Computed values

r²SCAN run on CoAgTe4 (space group #10), at 0.5 GPa finished: lattice parameter a = 5.248 Å, b-axis lattice constant = 3.966 Å, cell length c = 7.367 Å, theoretical density = 7.337 g/cm³, mean nearest-neighbour (NN) spacing = 2.598 Å, shortest Co nearest-neighbour distance = 2.549 Å
r²SCAN run on Cu2HfP2 (space group #164), at 4 GPa finished: lattice parameter a = 3.749 Å, cell length c = 6.077 Å, theoretical density = 8.251 g/cm³, mean nearest-neighbour (NN) spacing = 2.350 Å, shortest Cu nearest-neighbour distance = 2.278 Å, maximum distance from Cu to its first-shell neighbors = 2.357 Å [observed: Cu2HfP2 (P-3m1) at ambient pressure: a = 3.799, c = 6.16 Å (powder)]
HSE06 run on Pb6CdSTe6 (space group #160) finished: lattice parameter a = 4.508 Å, cell length c = 77.19 Å, theoretical density = 7.897 g/cm³, mean nearest-neighbour (NN) spacing = 3.157 Å
r²SCAN run on Ba2MgS2Br2 (space group #139) finished: lattice parameter a = 4.967 Å, cell length c = 16.71 Å, theoretical density = 4.213 g/cm³, mean nearest-neighbour (NN) spacing = 2.832 Å, shortest Mg nearest-neighbour distance = 2.483 Å, maximum distance from Mg to its first-shell neighbors = 2.483 Å
r2SCAN+D3(BJ) run on InSiTe3 (space group #162) finished: lattice parameter a = 7.074 Å, cell length c = 7.215 Å, theoretical density = 5.584 g/cm³, mean nearest-neighbour (NN) spacing = 2.567 Å, average Te nearest-neighbor distance = 2.506 Å
r²SCAN run on Cd4S3Se (space group #139) finished: lattice parameter a = 5.517 Å, cell length c = 11.02 Å, theoretical density = 6.188 g/cm³, mean nearest-neighbour (NN) spacing = 2.727 Å
HSE06 run on Sn2Te5 (space group #12) finished: lattice parameter a = 14.69 Å, b-axis lattice constant = 4.294 Å, cell length c = 9.834 Å, theoretical density = 5.664 g/cm³, mean nearest-neighbour (NN) spacing = 2.852 Å, lattice angle β of the conventional cell = 124.2 degrees
PBEsol run on GaAl4AsSb4 (space group R3m), +1.5% biaxial strain in the (0001) plane finished: lattice parameter a = 4.355 Å, cell length c = 52.01 Å, theoretical density = 4.312 g/cm³, mean nearest-neighbour (NN) spacing = 2.617 Å, shortest Al nearest-neighbour distance = 2.461 Å, maximum distance from Al to its first-shell neighbors = 2.668 Å
r²SCAN run on Pt2CuZn (space group #25) finished: lattice parameter a = 2.740 Å, b-axis lattice constant = 3.799 Å, cell length c = 5.376 Å, theoretical density = 15.41 g/cm³, mean nearest-neighbour (NN) spacing = 2.597 Å
r²SCAN run on ScInN2 (space group #160) finished: lattice parameter a = 3.506 Å, cell length c = 16.98 Å, theoretical density = 5.173 g/cm³, mean nearest-neighbour (NN) spacing = 2.117 Å, shortest Sc nearest-neighbour distance = 2.093 Å, maximum distance from Sc to its first-shell neighbors = 2.119 Å
r²SCAN run on Sc2VC2 (space group #15) finished: lattice parameter a = 5.406 Å, b-axis lattice constant = 9.757 Å, cell length c = 5.384 Å, theoretical density = 4.033 g/cm³, mean nearest-neighbour (NN) spacing = 2.094 Å, lattice angle β of the conventional cell = 107.0 degrees
r²SCAN run on PtGe2 (space group #58), under biaxial strain of +2% in the (001) plane finished: lattice parameter a = 5.879 Å, b-axis lattice constant = 6.357 Å, cell length c = 2.893 Å, theoretical density = 10.45 g/cm³, mean nearest-neighbour (NN) spacing = 2.540 Å, shortest Ge nearest-neighbour distance = 2.533 Å [observed: PtGe2 (Pnnm): a = 5.779, b = 6.197, c = 2.914 Å (diffraction, on the paper's own axes)]
r²SCAN run on BaIn2TeSe3 (space group #5), under biaxial strain of -1% in the (100) plane finished: lattice parameter a = 6.876 Å, b-axis lattice constant = 11.61 Å, cell length c = 6.576 Å, theoretical density = 5.231 g/cm³, mean nearest-neighbour (NN) spacing = 2.752 Å, shortest Ba nearest-neighbour distance = 3.400 Å
PBEsol run on MgLa3Y2 (space group #123), under uniaxial strain of -1.5% in the [110] direction finished: lattice parameter a = 3.608 Å, cell length c = 14.64 Å, theoretical density = 5.391 g/cm³, mean nearest-neighbour (NN) spacing = 3.487 Å, shortest Mg nearest-neighbour distance = 3.415 Å, maximum distance from Mg to its first-shell neighbors = 3.608 Å
r²SCAN run on wurtzite BP, under biaxial strain of -2% in the (0001) plane finished: lattice parameter a = 3.124 Å, cell length c = 5.300 Å, theoretical density = 3.098 g/cm³, mean nearest-neighbour (NN) spacing = 1.927 Å, shortest B nearest-neighbour distance = 1.927 Å, maximum distance from B to its first-shell neighbors = 1.973 Å [observed: unstrained BP (diamond-like, F-43m): density 2.966 g/cm³]
r²SCAN run on MgTiN2 (space group R-3m) finished: lattice parameter a = 3.011 Å, cell length c = 14.93 Å, theoretical density = 4.257 g/cm³, mean nearest-neighbour (NN) spacing = 2.111 Å